First-principles data

HfTiNb2N4 in P2/m, under uniaxial strain of +0.5% in the [001] direction | PET-OMat-S (machine-learned potential) | volume 10.9 Å³ per atom
Ba2BiNbO6 in P4/mmm, at 7.5 GPa | SevenNet-0 (machine-learned potential) | volume 15.4 Å³ per atom
InGa4As5 in R3m, -0.8% uniaxial strain along [1-100] | PBE | volume 24.8 Å³ per atom
SrTi2ZrO6 in P4/mmm, at 8 GPa | MACE-MPA-0 (machine-learned potential) | volume 11.4 Å³ per atom
B2NAs in P-4m2, biaxially strained by -0.5% in the (110) plane | rSCAN | volume 9.5 Å³ per atom
Pb2HfSnO6 in I4/m, under 8 GPa pressure | PBE | volume 13.6 Å³ per atom
Ba2SrWO6 in R-3 | r2SCAN | volume 15.9 Å³ per atom
MgCNi3 in Pm-3m, under 9 GPa pressure | r2SCAN | volume 10.4 Å³ per atom
TiWRuAl2 in I4mm, under uniaxial strain of +2% in the [100] direction | PBEsol | volume 14.7 Å³ per atom
MoCo in R-3m | EAM (force field) (remark: not the ground state) | volume 14.0 Å³ per atom
LaFeNi4 in P-6m2 | PBEsol | volume 13.9 Å³ per atom
B2 RuGa in Pm-3m | PET-MAD-S 1.6 (machine-learned potential) | volume 13.5 Å³ per atom [lab value: volume = 13.64 Å³/atom (diffraction)]